Benchmark for CoNbTe2 (P21/c)

Volume
- measured: 22.37 Å³/atom (298 K, diffraction)
- calculated, r2SCAN: 23.89 Å³/atom
- calculated, PBE+D3(BJ): 21.24 Å³/atom
- calculated, r2SCAN+rVV10: 22.76 Å³/atom